DFT results

Compound & Space group & System & Method & Remark & Result & experimental value \\
\hline
BaZnCd$_6$ & P4/mmm & - & PET-MAD-S 1.6 (machine-learned potential) & - & shear modulus (Hill average) 11.37 GPa; Young's modulus (Hill average) 31.21 GPa; elastic constant C11 57.39 GPa; elastic constant C12 23.58 GPa; elastic constant C13 36.17 GPa; elastic constant C33 69.76 GPa & - \\
NaBeP & P6$_3$/mmc & - & revTPSS & - & volume 17.2 Å³ per atom & - \\
CaCu2Al & P63/mmc & - & PET-OMAD-S (machine-learned potential) & - & volume 18.7 Å³ per atom & - \\
C$_4$H$_{10}$N$_2$S$_4$ & P2$_1$/c & - & rVV10 & - & volume 12.4 Å³ per atom & - \\
Rb2CdGeSe4 & I-4 & I-4 order with 33% unlike pairs & r2SCAN meta-GGA & - & volume 33.7 Å³ per atom & - \\
Ti$_3$VCrN$_5$ & R3m & - & AM05 & - & computed band gap 0.00 eV & - \\
CdZrO$_3$ & Pnma & - & MACE-MPA-0 (machine-learned potential) & - & bulk modulus 162 GPa & - \\
Fe$_{10}$CoPd & P$\bar{1}$ & - & r2SCAN meta-GGA & - & volume 12.0 Å³ per atom & - \\
Ti$_5$MoFe$_6$ & Immm & uniaxially strained by +1.2% along [100] & DFT (PBEsol) & - & net magnetic moment 0.12 μB per atom & - \\
Fe$_2$CoPd & I4/mmm & - & PBEsol+DMFT & - & largest lasting moment of a d shell in the paramagnet 2.294 μB; largest instantaneous moment of a d shell 2.629 μB & - \\
ZnMnSi & P4/nmm & - & OFR2 & not the ground state & net magnetic moment 0.63 μB per atom & - \\
infinite-layer CaCuO$_2$ & - & - & SCAN & doubtful: it includes the strain energy of another functional's geometry & formation energy -2.06 eV per atom & - \\
NaSbO$_3$ & Cmcm & uniaxially strained by -2% along [010] & r2SCAN meta-GGA & - & volume 11.3 Å³ per atom & unstrained NaSbO3 (R-3): volume = 12.92 Å³/atom (diffraction) \\
In$_8$P$_3$Sb$_5$ & Cm & Cm ordering, 54% unlike pairs & HSE06 hybrid DFT & - & computed band gap 0.32 eV & - \\
MgCd2ZnTe4 & P-42m & - & AM05 & without LO-TO splitting & highest zone-center phonon frequency 260 cm⁻¹ & - \\
Sc$_3$Ag$_3$Te$_2$Se$_4$ & C2/m & - & r2SCAN meta-GGA & - & computed smallest direct gap 1.217 eV & - \\
CdZn$_3$S$_3$Se & Amm2 & - & DFT (PBEsol) & - & volume 21.3 Å³ per atom & - \\
AlAsO$_4$ & P1 & - & WC & doubtful: it includes the strain energy of another functional's geometry & energy relative to the C2221 order 133.2 meV/atom & - \\
cesium rhodium chloride Cs2RhCl5 & P4/mmm & - & AM05 & - & density of states within about 0.2 eV of the Fermi level 0.949 states/eV per atom; largest spin moment on one atom 0.214 μB & - \\
NaCl-type GaTe & - & - & PET-MAD-S 1.6 (machine-learned potential) & - & bulk modulus 55 GPa & GaTe (C2/m): bulk modulus = 36.1 GPa (high-pressure diffraction) \\
HfTiSi$_4$ & F222 & biaxially strained by +1.2% in the (001) plane & DFT (PBEsol) & - & density of states within about 0.2 eV of the Fermi level 0.349 states/eV per atom; mean in-plane stress, positive in tension 3.736 GPa & - \\
Ca2AlCrF10 & P-1 & at 3 GPa & N12 & - & largest spin moment on one atom 2.748 μB & - \\
V$_6$GaN & R$\bar{3}$ & - & DFT (PBEsol) & - & formation energy -0.43 eV per atom & - \\
Co$_3$Cu$_2$ & R$\bar{3}$m & - & r2SCAN meta-GGA & - & net magnetic moment 1.08 μB per atom & - \\